yttrium(III) oxide (R-3c, no. 167), (0001) surface, 7.6 Å film by HSE06@PBE → computed direct gap E_g,dir 4.360 eV; vs lab value: bulk Y2O3 (Ia-3): band gap 5.6 eV (approximate value)
Sr2CaF6 (P-3m1, no. 164) by HSE06@PBE → computed direct gap E_g,dir 9.505 eV
Mg3Zn2O5 (C2/m, no. 12), (100) surface, 4.3 Å film by HSE06+D4 → computed direct gap E_g,dir 0.619 eV
CdZnSSe (P3m1, no. 156), (11-20) surface, 8.2 Å film by LDA → computed direct gap E_g,dir 1.683 eV; vs lab value: Cd0.5Zn0.5S0.5Se0.5 (wurtzite, P63mc): band gap 2.43 eV (film, 300 K, optical transmission)
Sr2HfZrN4 (C2/m, no. 12), (010) surface, 8.3 Å film by LDA → computed direct gap E_g,dir 0.345 eV
ScInN2 (C2/m, no. 12), (010) surface, 6.5 Å film by r²SCAN → computed direct gap E_g,dir 0.561 eV
InGaSSe (R3m), sheet, 1 layer by PBE+D3(BJ) → computed direct gap E_g,dir 1.976 eV
ZrO2 (P42/nmc), (100) surface, 5.4 Å film by r²SCAN → computed direct gap E_g,dir 3.050 eV; vs lab value: ZrO2 (tetragonal, P42/nmc): smallest direct gap 5.87 eV (film, nanostructure, 5 nm layers in Al2O3 nanolaminate, Al2O3 absorption subtracted, optical transmission and reflection)